compound	symmetry	system	functional	remark	magnetic moment [μB/atom]	expt.
RuVBaO₆	P312	(11-20) surface, 7.7 Å thick	hybrid DFT (HSE06)	not the ground state	0.11	-
FeMoO4Cl	P4/nmm	-	TASK	not the ground state	0.71	-
VMnRuZn	F-43m	-	DFT-PBEsol	doubtful	0.47	-
Fe2Ir5Ni2	C2/m	-	hybrid DFT (HSE06)	not the ground state	1.16	-
rock salt PuSb	-	(001) surface, 9.2 Å thick	WC	-	2.52	-
InAgTi	C2/m	(100) surface, 14.3 Å thick	WC	-	0.24	-
Mo₄CrTaC₄	P2/m	-	DFT (r2SCAN)	-	0.16	-
PtCo₃Fe	P2₁/m	-	DFT (r2SCAN)	-	1.77	-
Pd₈Co	I4/mmm	-	DFT-PBEsol	-	0.54	-
Al₆Ga₂Fe	P-62m	-	r2SCAN+SOC	-	0.05	-
Ba3EuH4Cl4	I4mm	-	hybrid DFT (HSE06)	-	0.58	-
CrLiRb₂I₆	-	(10-10) film, film thickness ~14 Å, plane indexed on the ordered lattice, Br replacing the outermost I atoms	SOGGA	-	0.30	-
B20 MnSi	P2₁3	-	hybrid DFT (HSE06)	-	1.09	saturation moment per atom = 0.2 μB (cubic B20, single crystal, SQUID magnetometry)
MoTaV₂S₈	Imm2	-	DFT (LDA)	-	0.12	-
MnK₂Cl₄Br₂	I4/mmm	(101) surface, 22.6 Å thick	DFT-PBEsol	-	0.33	-
CuPtF6	R-3	-	DFT (r2SCAN)	-	0.12	-
Al₃Ir₂Mn	P4/mmm	(101) surface, 11.2 Å thick	DFT-PBEsol	-	0.34	-
GaPt₃Fe	C2/c	(001) surface, 4.4 Å thick	DFT-PBEsol	-	0.76	-
CoRuHfSc	P4mm	(110) surface, 4.5 Å thick	hybrid DFT (HSE06)	-	0.52	-
Ta3Mo2Rh	-	(010) film, about 13 Å thick ({110} on the underlying cubic axes), with Cr for the outermost Mo	DFT-PBEsol	-	0.18	-
Nb2Fe	I4/mmm	(100) surface, 7.8 Å film	DFT-PBEsol	-	0.31	-
Co₆BSn₂	Fm-3m	(111) surface, 12.9 Å thick	hybrid DFT (HSE06)	-	1.15	-
CoZrGe	P4/nmm	(001) surface, 6.4 Å thick	DFT (LDA)	-	0.04	-
RuCoCu2	P4/mmm	(110) surface, 7.1 Å film	DFT-PBEsol	-	0.69	-